{"compound": "NiAs-type PtSn", "space_group": "P63/mmc", "method": "PET-OMat-S (machine-learned potential)", "mean atomic volume [A^3/atom]": 21, "measured": "volume 19.91 Å³/atom (diffraction)"}
{"compound": "CoGaO3", "space_group": "P63/mmc, No. 194", "method": "DFT (PBEsol)", "mean atomic volume [A^3/atom]": 10}
{"compound": "Ba2MgB2O6", "space_group": "R-3m", "method": "DFT (PBEsol)", "mean atomic volume [A^3/atom]": 12, "measured": "volume 12.38 Å³/atom (diffraction)"}
{"compound": "CaCdMg2SeTe3", "space_group": "Cmcm, No. 63", "method": "PET-OMat-S (machine-learned potential)", "mean atomic volume [A^3/atom]": 28}
{"compound": "Tm3PbSi", "space_group": "Pm-3m", "method": "r2SCAN meta-GGA", "mean atomic volume [A^3/atom]": 31}
{"compound": "Ag4AuIn", "space_group": "Cmmm, No. 65", "method": "r2SCAN+rVV10", "mean atomic volume [A^3/atom]": 18}
{"compound": "NbSn2", "space_group": "P6422, No. 181", "method": "r2SCAN meta-GGA", "mean atomic volume [A^3/atom]": 21, "measured": "NbSn2 (Fddd): volume 22.12 Å³/atom (diffraction)"}
{"compound": "Au5Cu3", "space_group": "P4/mmm, No. 123", "method": "HSE06 hybrid DFT", "mean atomic volume [A^3/atom]": 16}
{"compound": "Al5TiZn2", "space_group": "C2/m, No. 12", "method": "MACE-MPA-0 (machine-learned potential)", "remark": "doubtful", "mean atomic volume [A^3/atom]": 15}
{"compound": "AsCu3SSe3", "space_group": "Cm, No. 8", "method": "PET-OMat-S (machine-learned potential)", "mean atomic volume [A^3/atom]": 21}
{"compound": "GaNiU", "space_group": "P-62m, No. 189", "method": "HSE06 hybrid DFT", "remark": "doubtful: it relaxed to a cell whose proportions differ from the given one's by over 8%", "mean atomic volume [A^3/atom]": 18, "measured": "volume 17.32 Å³/atom (diffraction)"}
{"compound": "Al3CrSi2Zr3", "space_group": "P-62m, No. 189", "method": "DFT (PBEsol)", "mean atomic volume [A^3/atom]": 17}
{"compound": "Cs3K3H4F2", "space_group": "C2", "method": "SevenNet-0 (machine-learned potential)", "mean atomic volume [A^3/atom]": 27}
{"compound": "Sc2BiSb", "space_group": "P3m1", "system": "P3m1 order with 25% unlike pairs", "method": "MACE-MPA-0 (machine-learned potential)", "mean atomic volume [A^3/atom]": 27}
{"compound": "Ba2CaRuSe6", "space_group": "I4/m, No. 87", "system": "-2.4% biaxial strain in the (001) plane", "method": "r2SCAN meta-GGA", "mean atomic volume [A^3/atom]": 27}
{"compound": "Al2Co2CuHfIr2", "space_group": "P-4m2, No. 115", "system": "+1.5% biaxial strain in the (001) plane", "method": "DFT (PBEsol)", "mean atomic volume [A^3/atom]": 13}
{"compound": "Al2Co2NiRu", "space_group": "P3m1, No. 156", "system": "at 7.5 GPa", "method": "DFT (PBEsol)", "mean atomic volume [A^3/atom]": 11}
{"compound": "Ag6O6Se", "space_group": "R-3, No. 148", "method": "DFT (PBEsol)", "mean atomic volume [A^3/atom]": 13}
{"compound": "orthorhombic O3SrZr", "space_group": "Pnma, No. 62", "system": "+1% biaxial strain in the (100) plane", "method": "PET-OMat-S (machine-learned potential)", "mean atomic volume [A^3/atom]": 14, "measured": "unstrained O3SrZr (Pnma): volume 13.79 Å³/atom (diffraction)"}
{"compound": "Cs2SCl2Br4", "space_group": "I4/mmm", "method": "SCAN", "mean atomic volume [A^3/atom]": 33}
{"compound": "LaSc2Si4", "space_group": "Immm, No. 71", "method": "MACE-MPA-0 (machine-learned potential)", "mean atomic volume [A^3/atom]": 20}
{"compound": "Al4Co2Pt", "space_group": "R3m, No. 160", "system": "R3m order with 50% unlike pairs", "method": "DFT (PBEsol)", "mean atomic volume [A^3/atom]": 14}
{"compound": "HgPbSe4Sn2", "space_group": "Cmmm, No. 65", "method": "r2SCAN meta-GGA", "mean atomic volume [A^3/atom]": 27}
{"compound": "BaSr3Pt4Te4", "space_group": "C2/m", "method": "r2SCAN meta-GGA", "mean atomic volume [A^3/atom]": 27}
{"compound": "In4NP2Sb", "space_group": "Pmm2, No. 25", "method": "DFT (PBEsol)", "mean atomic volume [A^3/atom]": 25}
{"compound": "Ga2Al4N3As3", "space_group": "Cm", "method": "r2SCAN meta-GGA", "mean atomic volume [A^3/atom]": 16}
{"compound": "Ge5Pb3", "space_group": "R3m, No. 160", "method": "DFT (PBEsol)", "mean atomic volume [A^3/atom]": 28}
{"compound": "W2CrMo", "space_group": "P4/mmm", "method": "MACE-MPA-0 (machine-learned potential)", "mean atomic volume [A^3/atom]": 15}
{"compound": "ordered TaSi1.5Ge1.5C", "space_group": "R3m, No. 160", "method": "DFT (PBEsol)", "mean atomic volume [A^3/atom]": 16}
{"compound": "CrMn6Nb5", "space_group": "Immm, No. 71", "method": "r2SCAN meta-GGA", "mean atomic volume [A^3/atom]": 14}
{"compound": "ordered SnS0.4Se0.2Te0.4", "space_group": "R-3m, No. 166", "system": "at 2 GPa", "method": "r2SCAN meta-GGA", "mean atomic volume [A^3/atom]": 27}
{"compound": "ordered CaPtSi0.75Ge0.25", "space_group": "R3, No. 146", "method": "r2SCAN meta-GGA", "mean atomic volume [A^3/atom]": 22}